Crystal & Space group & Case & observed & Method & Result \\
\hline
Hf2Nb2O9 & Ima2 & - & - & hybrid DFT (HSE06) & calculated band gap 3.44 eV \\
MgCl$_{2}$·2H$_{2}$O & C2/m, No. 12 & - & - & r2SCAN+D3 & calculated band gap 6.19 eV \\
Mn$_{12}$F$_{23}$ & Cmmm, No. 65 & - & - & r2SCAN+U+rVV10 & bipolar splitting 0.00 eV \\
TaTiLaO$_{6}$ & P312, No. 149 & - & - & DFT-PBE & density 6.21 g/cm³; energy above competing phases 8 meV/atom; cohesive energy 7.22 eV/atom \\
BiKO$_{2}$ & Pm, No. 6 & - & - & rev-vdW-DF2 & magnetic moment 0.00 μB per atom \\
NaGdCl4 & P-1 & - & - & r2SCAN+rVV10 & volume 24.8 Å³ per atom \\
Ca2CrCl6 & P-1 & - & - & r2SCAN+rVV10 & density 2.63 g/cm³; energy above competing phases 23 meV/atom; cohesive energy 4.11 eV/atom \\
Y$_{3}$LaS$_{6}$ & P2$_{1}$/m, No. 11 & - & - & DFT (r2SCAN) & shear modulus 35 GPa; Young's modulus 91 GPa \\
Zn$_{3}$Ba$_{2}$KSi$_{3}$ & P-62m, No. 189 & - & - & DFT-PBE & formation energy -0.25 eV per atom \\
AuAgI$_{2}$ & C2/m, No. 12 & - & - & r2SCAN+rVV10 & magnetic moment 0.00 μB per atom \\
alpha-NaSbS$_{2}$ & - & - & - & a fit to the RPA's screening (on r2SCAN's bands) & inverse range of the screening 1.18 Å⁻¹ \\
BaCoF4 & Cmc21 & - & - & r2SCAN+U & spin polarisation of a current along its best direction 0.0 %; largest altermagnetic splitting 0.00 eV; mean altermagnetic splitting 0.000 eV; lead of the best altermagnetic order over the best other -13.0 meV per magnetic atom \\
Mn$_{3}$Y$_{2}$O$_{6}$ & P-1, No. 2 & - & - & r2SCAN+U & calculated least direct gap 2.11 eV \\
O$_{3}$N$_{2}$H$_{6}$S$_{4}$ & P1, No. 1 & - & - & r2SCAN+D4 & density 1.69 g/cm³ \\
Mo$_{3}$NaS$_{3}$ & P6$_{3}$/m, No. 176 & - & - & DFT (r2SCAN) & magnetic moment 0.00 μB per atom \\
Os$_{2}$BaO$_{6}$ & Fm-3m, No. 225 & - & - & r2SCAN linear response & magnon bandwidth by linear response 304 meV; Curie-Weiss temperature by linear response -631 K; magnon speed by linear response 93.8 km/s \\
ZrHfI$_{4}$ & P2$_{1}$/m, No. 11 & - & - & r2SCAN+rVV10 & density 6.77 g/cm³; energy above competing phases 21 meV/atom; cohesive energy 4.03 eV/atom \\
Sr$_{2}$NaNI$_{2}$ & P-3m1, No. 164 & start: r²SCAN & - & GW (G0W0 from r2SCAN) & calculated band gap 2.96 eV \\
InCuCs$_{2}$Br$_{6}$ & R-3m, No. 166 & - & - & hybrid DFT (HSE06) & calculated band gap 1.27 eV \\
LuNi4Au & F-43m & - & - & DFT (r2SCAN) & calculated band gap 0.00 eV \\
PtMnY & P6$_{3}$/mmc, No. 194 & - & - & DFT (r2SCAN) & volume 20.5 Å³ per atom \\
Al$_{3}$TlRb$_{2}$F$_{12}$ & R-3m, No. 166 & spin-unpolarized & - & DFT (r2SCAN) & volume 14.7 Å³ per atom \\
Pb$_{2}$AgBS$_{4}$ & I-42m, No. 121 & gap: HSE06, wavelength: 589, thickness: 500 & - & r2SCAN+rVV10 & calculated Kane energy of the transition across the least direct gap 0.00 eV \\
Al$_{6}$Pt$_{7}$Sc$_{4}$ & Im-3m, No. 229 & - & - & DFT-PBE & formation energy -1.13 eV per atom \\
Sb$_{2}$O$_{5}$ & Cc, No. 9 & - & - & DFT-PBEsol & magnetic moment 0.00 μB per atom \\
VMnTl$_{2}$Cl$_{6}$ & R-3, No. 148 & - & - & r2SCAN+U & magnetic moment 0.80 μB per atom \\
SrBaO$_{2}$ & R-3m, No. 166 & - & - & HSEsol & calculated band gap 4.14 eV \\
gudmundite (FeSbS) & - & - & - & DFT-PBE & shear modulus 87 GPa; Young's modulus 205 GPa \\
H$_{5}$BNCl & Cmc2$_{1}$, No. 36 & - & volume 10.29 Å³/atom (150 K, diffraction) & r2SCAN+rVV10 & volume 9.7 Å³ per atom \\
CaBaSi & Pnma, No. 62 & - & - & hybrid DFT (HSE06) & calculated least direct gap 0.66 eV \\
Hf3Ta3Ge2Si & P4/nmm & - & - & DFT-PBE & volume 18.3 Å³ per atom \\
ReMoB & Fmmm, No. 69 & (311) slab & - & DFT (r2SCAN) & work function 4.88 eV \\